HSE06@PBE predicts that 10H-SZn (under biaxial strain of +0.8% in the (10-10) plane) has a calculated band gap of 3.3 eV. In the lab, unstrained SZn (β, zincblende, F-43m) shows a band gap of 3.84 eV.
HSE06 gives orthorhombic CdHgSeTe (space group Pmm2) a calculated band gap of 0.2 eV.
GW (G0W0@PBE) predicts that monoclinic GeO<sub>8</sub>Si<sub>2</sub>Sn (space group Pm) has a calculated band gap of 4.5 eV.
LDA gives α-GaPO4 (space group P3121) (+1.2% biaxial strain in the (0001) plane) a calculated band gap of 4.2 eV. Experimentally, unstrained GaPO4 (P3121) has a band gap of 7.1 eV.
r2SCAN gives monoclinic C<sub>4</sub>HfMo<sub>2</sub>Ti (space group C2/m) a calculated band gap of 0.0 eV.
HSE06 gives orthorhombic AlAsInP (space group Pmm2) a calculated band gap of 1.8 eV.
r2SCAN+rVV10 gives WReS2Se2 (space group P-6m2, no. 187) ((11-20) plane strained biaxially by +1.6%) a calculated band gap of 0.0 eV.
GLLB-SC predicts that PbPtF6 (space group R-3m) has a calculated band gap of 3.3 eV.
r2SCAN gives InGaAl3P5 (space group Imm2) (+2.4% biaxial strain in the (010) plane) a calculated band gap of 1.5 eV.
HSE06@PBE gives rhombohedral Ba<sub>2</sub>Ga<sub>2</sub>HgO<sub>6</sub> (space group R-3m) a calculated band gap of 2.1 eV.
LDA gives tetragonal Ag<sub>2</sub>Al<sub>5</sub>Mn<sub>3</sub> (space group P4/mmm) a calculated band gap of 0.0 eV.
LAK predicts that a nanosheet of ordered W<sub>0.5</sub>Mo<sub>0.5</sub>Se<sub>2</sub> (ε<sub>yy</sub> = +3.6%, other strain components zero, y in-plane and ⊥ shortest lattice vector) has a calculated band gap of 1.6 eV.
PBE predicts that cubic CoFe<sub>7</sub> (space group Im-3m) (-1% axial strain in the [110] direction) has a calculated band gap of 0.0 eV.
revPBE+D3 gives MgAgP (space group Pnma) a calculated band gap of 0.0 eV.
LDA predicts that monoclinic Mg<sub>5</sub>PbS<sub>3</sub>Se<sub>3</sub> (space group Cm) has a calculated band gap of 1.9 eV.
r2SCAN+D3(BJ) predicts that WMoS2Se2 (space group Pm) (+1.5% biaxial strain in the (001) plane) has a calculated band gap of 0.8 eV. Experimentally, WMoS2Se2 (alloy, P63/mmc) has an optical gap of 1.74 eV (nanostructure, UV-Vis absorbance).
PBEsol gives CoTi (space group R-3m) a calculated band gap of 0.0 eV. In experiments on CoTi (Pm-3m), the band gap is 0 eV (a metal, no gap).
PBE predicts that monoclinic GaN<sub>4</sub>Sc<sub>2</sub>Y (space group Cm) has a calculated band gap of 0.6 eV.
PBEsol predicts that orthorhombic Co<sub>4</sub>NiSi<sub>10</sub> (space group Immm) (at 8 gigapascals) has a calculated band gap of 0.0 eV.
PBE predicts that orthorhombic ordered Ta<sub>0.5</sub>Nb<sub>0.5</sub>O<sub>2</sub> (space group Cmmm) (at 8 gigapascals) has a calculated band gap of 0.0 eV.
PBE predicts that ScInGa2O6 (space group R3) (on the lattice of ScInAl2O6) has a calculated band gap of 3.5 eV.
PBEsol predicts that Ba2MnCoO6 (space group P4/mmm) has a calculated band gap of 0.0 eV.
GW (G0W0@PBEsol) predicts that wurtzite MgTe (+2.4% axial strain in the [0001] direction) has a calculated band gap of 3.4 eV. Measurements on unstrained MgTe (β, wurtzite, P63mc) find a band gap of 3.49 eV (direct).
PBE gives hexagonal HfTa<sub>3</sub> (space group P-6m2) a calculated band gap of 0.0 eV.
optB88-vdW predicts that orthorhombic MoSi<sub>2</sub>Ti (space group Pmm2) ((001) biaxial strain, ε<sub>∥</sub> = +1.5%, ε<sub>⊥</sub> = 0) has a calculated band gap of 0.0 eV.
PBE0@PBE gives orthorhombic BaO<sub>3</sub>Sn (space group Imma) (relaxed from Pnma) a calculated band gap of 3.3 eV. When BaO3Sn (perovskite, Pm-3m) is measured, the band gap is 3.1 eV.
TASK predicts that tetragonal KMgSb (space group P4/nmm) (under biaxial strain of -2% in the (001) plane) has a calculated band gap of 2.8 eV.
PBEsol predicts that tetragonal O<sub>6</sub>Pb<sub>2</sub>TiZr (space group P4mm) (under biaxial strain of +1.6% in the (001) plane) has a calculated band gap of 1.7 eV.
PW91 gives trigonal HfIn<sub>2</sub>Si<sub>2</sub>Ti (space group P-3m1) a calculated band gap of 0.0 eV.
PBEsol predicts that trigonal HfN<sub>3</sub>TiV (space group P3m1) (under biaxial strain of +0.8% in the (10-10) plane) has a calculated band gap of 0.0 eV.
rev-vdW-DF2 predicts that Re2O4Cl5 (space group P1) (+0.75% biaxial strain in the (001) plane) (remark: doubtful: the cell isn't fully relaxed) has a calculated band gap of 0.5 eV.
HSE06+D4 gives α-cristobalite SiO2 (space group P41212) (at 6 GPa) a calculated band gap of 7.8 eV. Measurements on SiO2 (amorphous, fused silica) at ambient pressure find a band gap of 9.0 eV (298 K).